Computed values

- SrCuSeF (space group P4/nmm, #129): PBEsol+D3(BJ) (remark: doubtful) hole mass (harmonic mean over directions) 0.607 m_e
- rutile WO2 (space group P4_2/mnm, #136), (100) biaxial strain, ε = -1%: DFT-r2SCAN density of states within about 0.2 eV of the Fermi level 0.282 states/eV per atom, energy relative to the unstrained cell 2.819 meV/atom, mean in-plane stress, positive in tension -3.913 GPa
- Cd3ZnSSe3 (space group P3m1, #156), +1.5% strain along the [1-100] axis, no transverse cell relaxation: PBE0-1/3 computed band gap 2.75 eV
- Li2CdGeS3Te (space group Cm, #8): DFT-HSE06 volume 23.3 Å³/atom
- Mn2CuC (space group R-3m, #166): DFT-PBEsol computed band gap 0.00 eV
- Rb3TeO3F3 (space group R3, #146): DFT-r2SCAN mean electron mass 0.68 m_e
- Pb4Ga4GeS12 (space group P-42_1c, #114), (001) biaxial strain, ε = +2.4%: DFT-HSE06 computed band gap 3.29 eV; vs observed: unstrained Pb4Ga4GeS12 (P-421c): band gap = 2.35 eV (optical spectrum)
- ordered Cd0.5Zn0.5Te (space group Pna2_1, #33), -2.4% uniaxial strain parallel to [001]: mBJ mean electron mass 0.15 m_e
- GdCuIn (space group P-62m): SevenNet-l3i5 (machine-learned potential) (remark: without LO-TO splitting) top optical phonon 158 cm-1
- Sc2Te (space group P6_3mc, #186): WC volume 25.5 Å³/atom
- Cu3In2Sb (space group P4/mmm): LAK (remark: doubtful: it includes the strain energy of another functional's geometry) energy of formation 0.26 eV/atom
- HfZr4Zn (space group P4/mmm, #123): DFT-HSE06 density of states within about 0.2 eV of the Fermi level 0.917 states/eV per atom
- Mg2Sc2Hf (space group I4/mmm, #139): DFT-PBEsol volume 22.5 Å³/atom
- Ti5Mo4Co (space group P4/mmm, #123): SOGGA volume 14.7 Å³/atom
- Cs2ScI5 (space group P4/mmm), -0.75% uniaxial strain along [001]: LAK volume 50.7 Å³/atom
- Ga2SeSTe (space group Cc, #9), +1.5% shear deformation between [010] and [001]: DFT-HSE06 onset of strong absorption (10 per μm) 3.219 eV, reflectance at 589 nm 20.81 %, refractive index at 589 nm 2.678, extinction coefficient at 589 nm 0.000, refractive index at 193 nm 2.390, extinction coefficient at 193 nm 2.095